First-principles data

At the r²SCAN level, cadmium diarsenide (I4122, tetragonal) shows a lattice parameter a of 8.053 Å, a cell length c of 4.710 Å, a density of 5.702 g/cm^3, an average nearest-neighbor distance ⟨d_NN⟩ of 2.537 Å and a Cd–neighbour distance averaged over the 4 closest atoms of 2.724 Å. As measured, it has a = 7.954, c = 4.678 Å and a density of 5.86 g/cm³ (293 K).

At the HSE06 level, the TaSe4 (1 1 0) surface (P4/mcc, tetragonal) (8.3-Å-thick slab) (remark: doubtful) shows a near-Fermi-level density of states (DOS, window half-width ≈ 0.2 eV) of 0.258 states/eV per atom.

At the MACE-MPA-0 (machine-learned potential) level, Ga3PdCa3Ge2 (P-62m, hexagonal) shows a c44 of 42.76 GPa, a Poisson's ratio from the Hill-averaged bulk and shear moduli of 0.258, a polycrystalline longitudinal sound velocity of 4.298 km s⁻¹, an isotropic aggregate V_S of 2.456 km s⁻¹ and a Debye temperature from elastic wave velocities of 294.7 K.

At the LDA level, ZrTeHI (R3m, rhombohedral) shows a G_VRH of 26.05 GPa, an E_Hill of 64.32 GPa, a c11 of 139.4 GPa, a c12 of 33.75 GPa and a c13 of 10.92 GPa.

According to PBEsol, a neutral Te-on-V antisite in V2Te3 (R-3c) (30-atom cell, Te-rich) has a formation energy of 2.21 eV.

According to LDA, the neutral point defect Sn_{Ti} in SnTiSe2Te2 (P2/m, monoclinic) (24 atoms/cell) has a near-Fermi-level density of states (DOS, window half-width ≈ 0.4 eV) of 0.470 states/eV per atom.

At the PET-OMat-S (machine-learned potential) level, K4Cs4TeSe3 (I4mm, tetragonal) shows a bulk elastic modulus of 13 GPa.

According to HSE06, the neutral point defect Ga_{La} in GaNi3La2Ge4 (P-4m2, tetragonal) (30 atoms/cell) has a near-Fermi-level density of states (DOS, window half-width ≈ 0.4 eV) of 0.323 states/eV per atom.

According to vdW-DF-C09, the (101) surface of Nb2Rh (I4/mcm) (8.0 Å film) (remark: doubtful: it includes the strain energy of another functional's geometry) has a surface formation energy of 2.90 J/m2.

According to PET-OMat-S (machine-learned potential), the point defect As_{Nb} in niobium monoxide (Pm-3m, cubic) (1 of 12 replaced) has a substitution energy E_sub of 2.66 eV.

At the HSE06 level, IrGa4Al (I4/mcm) shows a formation energy of -0.42 eV atom⁻¹.

At the PBEsol+DMFT level, SrPdP (I41md) shows a maximum PM-phase persistent d-shell moment of 0.027 Bohr magnetons and a largest unscreened (instantaneous) d-shell local moment of 0.665 Bohr magnetons.